* TaWMo in P3m1, #156: optB88-vdW average volume per atom 16.6 Å³ per atom
* Pb2HfTiO6 in Pmm2, #25: DFT (PBE) (remark: doubtful) conduction-band effective mass 1.20 m_e
* InGa6AlN8 in P-42m, #111: MACE-MPA-0+D3(BJ) (machine-learned potential) average volume per atom 11.7 Å³ per atom
* H2TaNbO6 in R3, #146: DFT (PBEsol) conduction-band effective mass 0.69 m_e
* CoAl4 in C2/m, at 10 GPa: DFT (LDA) unit-cell edge length a 8.909 Å, unit cell dimension b 2.674 Å, c-axis length 6.365 Å, theoretical density 4.313 g/cc, mean nearest-neighbor separation 2.451 Å, average Co-site bond length (12 nearest neighbors) 2.559 Å
* Cd2SnGeO6 in R3, #146: SevenNet-0 (machine-learned potential) bulk modulus 136 GPa
* LiLa2RuO6 in P21/c, #14, -2.25% (010) biaxial strain: PBE+rVV10L highest spin magnetic moment among all atomic sites 1.892 Bohr magnetons; vs experiment: unstrained LiLa2RuO6 (P21/c): ordered moment 2.2 μB (for Ru, give or take 0.2, by neutron diffraction)
* KNaNiF4 in I4mm, #107, uniaxial [110] strain of -1%: DFT (PBEsol) average volume per atom 13.8 Å³ per atom
* WMoS4 in P-6m2, #187, +2.4% biaxial strain parallel to (0001), zero out-of-plane strain: PBE+D3(BJ) (remark: doubtful) ε_s 12.5
* In2B2PAs3 in Pmm2, #25: DFT (PBEsol) theoretical density 5.424 g/cc, mean nearest-neighbor separation 2.226 Å, unit-cell edge length a 3.662 Å, unit cell dimension b 7.432 Å, c-axis length 5.702 Å, average B-site bond length (4 nearest neighbors) 2.144 Å
* AlBNP in P-6m2, #187: PBE+D3(BJ) unit-cell edge length a 3.161 Å, c-axis length 6.477 Å, theoretical density 2.453 g/cc, mean nearest-neighbor separation 1.825 Å
* ZnTe2O5 in Pbcn: DFT (PBE) (remark: doubtful: it includes the strain energy of another functional's geometry) enthalpy of formation -1.12 eV/atom
* CdZnO2 in P3m1, #156: PET-OMAD-S (machine-learned potential) average volume per atom 13.8 Å³ per atom
* YSc4AlN6 in C2, #5: DFT (PBE) (remark: without LO-TO splitting) top zone-centre optical mode 641 cm^-1
* CaFCl in P4/nmm, #129: DFT (LDA) conduction-band effective mass 0.59 m_e
* Sr2AlVO6 in Fm-3m, #225: DFT (PBEsol) enthalpy of formation -2.98 eV/atom